Computed values

We ran PBEsol on wurtzite ZnO (space group P63mc) and found that its bulk modulus is 146 GPa. Measurements on ZnO (P63mc) find a bulk modulus of 139 GPa (wurtzite, low-temperature limit).

When rock-salt TaC (space group Fm-3m) is calculated with AM05, the bulk modulus is 347 GPa. Experiment gives it a bulk modulus of 344 GPa (room-temperature experiment of Brown et al. 1966).

When Cd5HgS5Se (space group P31m) is calculated with PBEsol, the bulk modulus is 59 GPa.

When B6N5P (space group R3) is calculated with PET-OMat-S (machine-learned potential), the bulk modulus is 301 GPa.

When Cd₄SSeTe₂ (space group No. 6) is calculated with SevenNet-0 (machine-learned potential), the bulk modulus is 37 GPa.

We ran MACE-MPA-0+D3(BJ) (machine-learned potential) on InGaAl2Sb4 (space group P-4m2) and found that its bulk modulus is 55 GPa.

We ran PBEsol on CsCl-type MgPd (space group Pm-3m) and found that its bulk modulus is 106 GPa.

When Mn₆FeCu (space group No. 200) is calculated with PBE (remark: doubtful), the bulk modulus is 264 GPa.

We ran PET-OMat-S (machine-learned potential) on VFeSb (space group No. 216) (with the lattice vectors of NbFeSb) and found that its bulk modulus is 100 GPa.

When ordered Zn₀.₂₅Hg₀.₇₅Te (space group No. 8) is calculated with Stillinger-Weber (force field), the bulk modulus is 45 GPa.

We ran rev-vdW-DF2 on CdI2-type ZrSe₂ (with the lattice vectors of SnSe₂) and found that its bulk modulus is 29 GPa.

When EuPbS₂ (space group No. 166) is calculated with SevenNet-0 (machine-learned potential), the bulk modulus is 49 GPa.

When ordered HgS₀.₅Se₀.₅ (space group No. 129) is calculated with SevenNet-l3i5 (machine-learned potential), the bulk modulus is 52 GPa.

We ran PET-OMat-S (machine-learned potential) on ordered Ta₀.₅Nb₀.₅Re (space group No. 12) and found that its bulk modulus is 266 GPa.

When ScLa2AlO6 (space group R3) is calculated with PBE, the bulk modulus is 122 GPa.

We ran PBEsol on Mg2SnS3 (space group P-3m1) and found that its bulk modulus is 71 GPa.

We ran MACE-MPA-0 (machine-learned potential) on LiCa₂Ga (space group No. 225) and found that its bulk modulus is 25 GPa.

We ran LDA on hexagonal K₃Bi (space group No. 194) and found that its bulk modulus is 15 GPa.

When Pt is calculated with PBEsol, the bulk modulus is 290 GPa. As measured, it has a bulk modulus of 278 GPa.

When InGaO₃ (space group No. 194) is calculated with PBEsol, the bulk modulus is 186 GPa.

We ran PET-OMat-S (machine-learned potential) on Fe₂Co₃Pt₃ (space group No. 115) and found that its bulk modulus is 97 GPa.

We ran PBEsol on HgZnSTe (space group No. 156) and found that its bulk modulus is 50 GPa.

When Pb3Sn (space group C2/m) is calculated with r²SCAN, the bulk modulus is 45 GPa.

When Ba₂TiNbO₆ (space group No. 123) is calculated with PBEsol, the bulk modulus is 182 GPa.